Calculated properties

crystal  space group  case  functional  remark  calculated Eg [eV]  observed
In₃AlNSb₃  No. 156  lattice parameters set to In₃AlNAs₃ values  hybrid DFT (HSE06)  -  0.0  -
AgReO4  I41cd  -  PBE0  doubtful: the cell isn't fully relaxed  5.1  -
NaAs₃O₄I₂  No. 38  P = 2 GPa  M06  -  1.9  -
Zr₂IrRu₃  No. 166  biaxially strained by -0.75% in the (0001) plane  PBEsol+DMFT  -  0.0  -
LaCoAlGa  Cmc21  -  TM  -  0.0  -
cubic palladium diselenide  -  -  HSE12  -  0.0  PdSe2 (layered pentagonal, Pbca): band gap = 0.5 eV (optical transmission and reflection)
Bi₂SbS₂  No. 12  -  DFT (PBEsol)  -  0.0  -
cadmium sulfide  No. 160  P = 1.5 GPa  DFT (PBEsol)  -  1.1  CdS (P63mc) at ambient pressure: band gap = 2.4 eV (bulk)
ordered Hg₀.₅Cd₀.₅Se  No. 156  -  hybrid DFT (HSE06)  -  0.5  -
BeSe₂  No. 58  -  CAM-B3LYP  -  4.0  -
W₂Ru₅Ni  No. 38  ε_biax = +2% in the (001) plane, all other strains zero  DFT (r2SCAN)  -  0.0  -
B₂PAs  No. 160  -  evGW@r2SCAN  -  1.8  -